DFT results

crystal, space group, system, theory, remark, result, experimental value
AuInSb, F-43m, "(110) surface, 7.1 Å film", WC, doubtful, N(E) within ~0.2 eV of E_F 0.444 states/eV per atom, -
tantalum boride Ta3B2, "P4/mbm, no. 127", "W_Ta defect (12-fold site), 1 in 18", rMS-RPBEl, doubtful: it includes the strain energy of another functional's geometry, energy of substitution -0.04 eV, -
skippenite (Bi2Se2Te), R-3m, -, vdW-DF2, -, calculated largest energy gap near the Fermi level 0.717 eV; calculated HOMO-LUMO gap 0.717 eV, "Bi2Se2Te (alloy, R-3m): band gap 0.25 eV (ARPES at 10-80 K)"
ordered HgSe0.75S0.25, "Cm, no. 8", -, MACE-MPA-0 (machine-learned potential), -, polycrystalline transverse sound velocity 1.295 km s⁻¹; elastic-constant Debye temperature T_D 139.6 K, -
V9Mo2, C2/m, "(110) surface, 7.9 Å film", DFT-HSE06, -, calculated energy band gap 0.00 eV, -
La3Si2N3O4, "I-4m2, no. 119", -, PBEsol+D3(BJ), -, calculated largest energy gap near the Fermi level 0.957 eV; calculated HOMO-LUMO gap 0.957 eV, -
Co3Ni4Al7 intermetallic, "Pm, no. 6", "neutral C_i defect, 28-atom cell, from the pure elements", DFT-PBEsol, -, E_f 2.82 eV, -
Pt2Ni intermetallic, "I4/mmm, no. 139", "(0 0 1) facet, 22.0 Å film", PET-OMat-S (machine-learned potential), -, surface formation energy 1.82 J/m², -
olivine-type CoPO4, -, "As_P defect, 12.5% As", mBEEF, "not the ground state; doubtful: the moment doesn't fit the electron count, so bands are partly filled on this k-mesh", total magnetic moment per cell 29.15 μB; highest spin magnetic moment among all atomic sites 3.051 μB, -
Ag2CdGeS4, "Pmn21, no. 31", -, DFT-r2SCAN, -, formation energy -0.45 eV per atom, -
ordered Ba0.5Sr0.25Ca0.25, "F-43m, no. 216", "(1 1 0) facet, 9.9 Å film", DFT-HSE06, doubtful, N(E) within ~0.2 eV of E_F 1.074 states/eV per atom, -
Sc4Pd2AgIn, R-3m, -, DFT-r2SCAN, -, N(E) within ~0.4 eV of E_F 0.705 states/eV per atom, -
hafnium cobalt phosphide Hf6CoP2, "P31m, no. 157", "Mo_Hf defect (14-fold site), 1 in 18", GAM, -, N(E) within ~0.4 eV of E_F 0.637 states/eV per atom, -
lanthanum indium oxide LaInO, "P4/nmm, no. 129", "(1 0 0) facet, 10.1 Å film", HISS+SOC, doubtful: it includes the strain energy of another functional's geometry, surface formation energy 0.63 J/m², -
lithium hafnium bromide Li2HfBr6, "P-31m, no. 162", -, rev-vdW-DF2, -, formation energy -1.75 eV per atom, -
titanium aluminum carbide Ti6Al2C, "Fm-3m, no. 225", -, DFT-PBEsol, -, lowest optical-branch frequency at the BZ center (negative for an imaginary mode) 113.2 cm^-1, -
ordered HfS1.5Te0.5, "C2/m, no. 12", "isolated sheet, 4 layers", HSE06+D3, -, avg. NN distance r_NN 2.583 angstrom; vertical height h between the lowest and highest atoms 22.41 angstrom; mean interlayer d-spacing 6.266 angstrom, -
Na2AgCl3, I4/mmm, "(001) surface, 8.3 Å film", DFT-PBEsol, -, surface formation energy 0.15 J/m², -
ScCrO4, I41/amd, "(110) surface, 9.5 Å film", DFT-HSE06, doubtful: it includes the strain energy of another functional's geometry, surface formation energy 0.68 J/m², -
barium manganese nitride Ba3MnN3, "P63/m, no. 176", -, BLYP, -, N(E) within ~0.4 eV of E_F 0.479 states/eV per atom; spin polarization near E_F 52.65 %; highest spin magnetic moment among all atomic sites 0.901 μB, -
cobalt aluminum chloride CoAlCl6, -, "neutral v_Al defect in a sheet, 32-atom cell", r²SCAN+rVV10, "doubtful: the run may have ended in a false, metastable or unconverged electronic or spin state", calculated largest energy gap near the Fermi level 0.938 eV; calculated HOMO-LUMO gap 0.184 eV, -
Fe2Ni, Cmcm, "(001) surface, 6.8 Å film", PET-OMat-S (machine-learned potential), -, surface formation energy 2.41 J/m², -
GeSi2O6, C2/c, -, DFT-HSE06, -, calculated largest energy gap near the Fermi level 6.678 eV; calculated HOMO-LUMO gap 6.678 eV, -
chalcopyrite CuInSe2, "I-42d, no. 122", "Sb_Se defect, 1 in 16", DFT-HSE06, -, calculated largest energy gap near the Fermi level 0.308 eV; calculated HOMO-LUMO gap 0.000 eV, "undoped CuInSe2 (chalcopyrite, I-42d): band gap 1.0 eV (direct)"
lanthanum nickel silicide LaNi3Si2, "P63/mmc, no. 194", -, r²SCAN-L, -, calculated energy band gap 0.00 eV, -
N2H3I3, P21/m, "neutral H vacancy (site 1 of 2), 32-atom cell", r²SCAN+D3(BJ), doubtful, calculated largest energy gap near the Fermi level 0.379 eV, -
Cd2SnSiAs4, I-4, "(100) surface, 14.9 Å film", DFT-r2SCAN, -, ionization energy 4.92 eV, -
Hf6GeAs2, "P-62m, no. 189", "(10-10) facet, 18.7 Å film", DFT-PBEsol, -, N(E) within ~0.2 eV of E_F 0.612 states/eV per atom, -
lanthanum cadmium aluminum sulfide La3CdAlS7, "P63, no. 173", "neutral Cd_i defect, 24-atom cell, from the pure elements", DFT-HSE06, doubtful: it includes the strain energy of another functional's geometry, E_f 3.01 eV, -
Zr3S5Te, "P31m, no. 157", "isolated sheet, 2 layers", HISS, -, calculated energy band gap 1.80 eV, -
Mg3Cd4S4Se3, "P1, no. 1", "neutral v_Se defect (next to 3 Cd and 1 Mg), 28-atom cell", r²SCAN0, -, calculated largest energy gap near the Fermi level 2.886 eV; calculated HOMO-LUMO gap 2.886 eV, -
BaIrIn2 intermetallic, "Cmcm, no. 63", "(0 0 1) facet, 8.1 Å film", DFT-HSE06, -, vacuum work function 3.38 eV, -